Simulation summary

At the r2SCAN meta-GGA level, a (211) slab of antipolar orthorhombic HfO$_{2}$ shows a surface energy of 1.37 J/m2.
At the r2SCAN meta-GGA level, Ca2CuZnSn2 [P3m1] shows a magnetic moment of 0.00 μB/atom.
Experiment gives ScS (Fm-3m) a formation enthalpy of -413 kJ/mol (powder, 298 K, mass-loss Knudsen effusion). At the r²SCAN+rVV10 level, NaCl-type ScS shows a formation energy of -2.15 eV/atom.
According to DFT-LDA, O6 Ru3 Ti1 [R3, rhombohedral] (compare: mixture) has a volume in LDA of 9.91 Å³ per atom and a formation energy in LDA of -1.663 eV per atom.
At the r2SCAN meta-GGA level, Lu3 Mg1 N5 Zr1 [Cm, monoclinic] shows a magnetic moment of 0.00 μB/atom.
According to r²SCAN+rVV10, Bi1 Fe1 In1 Te4 [P4/nmm, tetragonal] has a magnetic moment of 0.00 μB/atom.
At the a learned potential, in random cells that it relaxed and DFT didn't level, Cu1 Mn2 O1 Ti3 [Fd-3m, cubic] (pair: Cu Mn) shows an ordering energy by a learned potential, in cells that it relaxed and DFT didn't of -73 meV per atom.
At the HSE06 hybrid DFT level, Cu1 La2 O6 Ti1 [C2/c, monoclinic] shows a calculated least direct gap of 3.25 eV, a density of 6.33 g/cm³ and an energy above competing phases of 75 meV/atom.
According to r²SCAN+rVV10, Bi3 Pd5 Sc2 [Pm, monoclinic] has a calculated band gap of 0.00 eV.
According to r2SCAN meta-GGA, Ca1 Ge2 Mg1 [C2/m, monoclinic] has a formation energy of -0.48 eV/atom.
According to r2SCAN meta-GGA, Pt4 Th1 Zr3 [Pmm2, orthorhombic] has a bulk modulus of 160 GPa.
According to r2SCAN meta-GGA, a (110) slab of c-BP has an ionization potential of 5.68 eV.
At the r²SCAN+U level, Mn3AlO6 [Ia-3] shows a largest atomic moment of 3.31 μB, a magnetisation of 0.00 T and a lead of parallel spins over the best other order of -17 meV per magnetic atom.
According to HSE06 hybrid DFT, pyroxene-type BiGaO$_{3}$ has a calculated band gap of 3.09 eV.
At the HSE06 hybrid DFT level, Ga1 Mg3 N3 [Cc, monoclinic] shows a calculated band gap of 2.58 eV.
At the r2SCAN meta-GGA level, the (114) surface of BaFe2Ge2 [I4/mmm] shows a work function of 2.98 eV.